Calculated properties

| Compound | Symmetry | System | Theory | Remark | Result | observed |
|---|---|---|---|---|---|---|
| SnS doped with sodium (10^20.4 cm⁻³) and antimony (10^20.4 cm⁻³) and annealed at 275 °C following growth at 700 °C in 10^−2.5 bar of hydrogen with anion share 1 | - | - | VASP (PBEsol with hybrid band edges) | hydrogen from H2 or its compound with the anion, whichever gives it the lower chemical potential | log10 of the holes per cm³ 19.89; acceptor level 0.00140 eV; log10 of the solubility per cm³ 20.74; supersaturation -0.104 eV | - |
| BiCa2I | Fd-3m | - | r2SCAN meta-GGA | - | formation energy -1.36 eV per atom | - |
| Ta2TcRhAs2 | P21/m | - | DFT (PBEsol) | - | volume 15.2 Å³ per atom | - |
| PdK2Cl4 | P4/mmm | - | r²SCAN+rVV10 | - | calculated band gap 1.64 eV | optical gap 1.83 eV (single crystal, 8 K, optical absorption) |
| ReRh2Ir | I4/mmm | - | r2SCAN meta-GGA | - | volume 14.0 Å³ per atom | - |
| Y2Te3 | Fddd | - | r²SCAN+rVV10 | - | formation energy -1.69 eV per atom | - |
| ThTeF2 | P2_1/m | - | r²SCAN+D4 | - | density 7.92 g/cm³; energy above competing phases 74 meV/atom | - |
| inverse perovskite InLa3N | - | (110) surface | r²SCAN+rVV10 | - | work function 2.35 eV | - |
| Al3InAs3Sb on AlGa3Sb4 at +0% strain, cation first | - | - | VASP (LAK) | positive if it keeps its carrier in the second material | valence band offset 0.563 eV; conduction band offset -0.269 eV | - |
| ZrNF | P4/nmm | - | HSE06+D3 | - | formation energy -2.65 eV per atom | - |
| IrHoSi3 | I4mm | (100) surface | r2SCAN meta-GGA | - | surface energy 1.32 J/m² | - |
| KPdGe | P4/nmm | - | r2SCAN meta-GGA | - | net magnetic moment 0.00 μB per atom | - |
| Au3Pd/Re(0001) at 100 °C | - | - | RPBE | - | d-band centre -3.82 eV; lowest exchange energy with the second layer 0.53 eV | - |
| CoY2 | I4/mcm | - | r2SCAN meta-GGA | - | volume 24.3 Å³ per atom | - |
| AlMgBO4 | Pnma | - | r2SCAN meta-GGA | - | formation energy -3.03 eV per atom | - |
| Al7Cu16Ca6 | Fm-3m | - | r2SCAN meta-GGA | - | volume 16.2 Å³ per atom | - |
| GaPtY | Pnma | (210) surface | learned potential, on a structure that it relaxed and DFT didn't | - | adsorption energy of C by a learned potential, which relaxed the structure 2.07 eV; adsorption energy of O by a learned potential, which relaxed the structure -1.53 eV; adsorption energy of C less that of O by a learned potential, which relaxed the structure 3.61 eV | - |
| four-coordinate vacancy in HfO2 at a relative chemical potential Δμ(O) of −4.5 eV | - | - | Our DFT code (r²SCAN, Freysoldt) | - | depth of the first electron 2.15 eV; correlation energy U 0.404 eV; binding energy 0.000 eV | - |
| MgK2Cl4 | I4/mmm | - | r2SCAN meta-GGA | - | hole self-trapping energy 1.11 eV; depth of the self-trapped hole's level 3.01 eV | - |
| CsIF6 | R-3 | - | r2SCAN meta-GGA | - | hole mass in the heaviest direction 18.45 mₑ; holes' distance to the next band at their edge 2.37 eV; electrons' least distance to the next band, among the states near their edge 0.07 eV; holes' least distance to the next band, among the states near their edge 2.24 eV | - |
| Ta4Si5As3 | P4mm | - | r2SCAN meta-GGA | - | net magnetic moment 0.00 μB per atom | - |
| NbIrSn | F-43m | interstitial H | r2SCAN meta-GGA | - | binding energy of one added H atom -1.30 eV; volume that one added H atom takes up 3.2 Å³; change of the cell's net moment with one H atom added 0.00 μB | - |
| MnBrCl | Pmmn | - | r²SCAN+rVV10 | - | volume 27.6 Å³ per atom | - |
| AlFe2Si3 | P4/nmm | (001) surface | r2SCAN meta-GGA | on (001), with the saddle 0.14 eV below the gas | barrier to splitting gaseous H2 in r2SCAN 0.00 eV | - |